Calculated properties

Y8AgIn7O24 (P-1), (01-1) surface by r2SCAN meta-GGA → surface energy 1.14 J/m²
BaRh₂Sb₂ (barium rhodium antimonide) (C2/c) by r²SCAN+rVV10, Reuss's bound at 300 K → Reuss bulk modulus at 300 K by r2SCAN 53.8 GPa
Mg₂InPSe₂ (P6₃mc) by r²SCAN+rVV10 → net moment 0.00 μB per atom
α-germanium selenide (Pnma) by r²SCAN+D4 → volume 24.1 Å³ per atom [experimental value: volume 22.91 Å³/atom (diffraction)]
intermetallic Hf₂MnCd₂ (I4/mmm) by r2SCAN meta-GGA → energy of formation -0.06 eV per atom
Sc₂Ni₃Si (scandium nickel silicide) (P6₃/mmc) by r2SCAN meta-GGA → volume 13.6 Å³ per atom
ScI₂Cl (C2/m) by r²SCAN+rVV10 → density 3.91 g/cm³, energy above competing phases 21 meV/atom, cohesive energy 3.88 eV/atom
calcite-type gallium borate by r2SCAN meta-GGA → density 4.98 g/cm³, energy above competing phases -28 meV/atom, cohesive energy 5.85 eV/atom
HfZrC (F-43m) by r2SCAN meta-GGA → bulk modulus 142 GPa
RaTaO₃ (radium tantalum oxide) (Pm3̄m), (310) surface plane by r2SCAN meta-GGA → work function 2.05 eV
BaSc₈As₄Se₆ (P2₁/m) by r2SCAN meta-GGA → energy of formation -1.86 eV per atom
LaCoGe₂ (lanthanum cobalt germanide) (Cmcm) by r2SCAN meta-GGA → net moment 0.00 μB per atom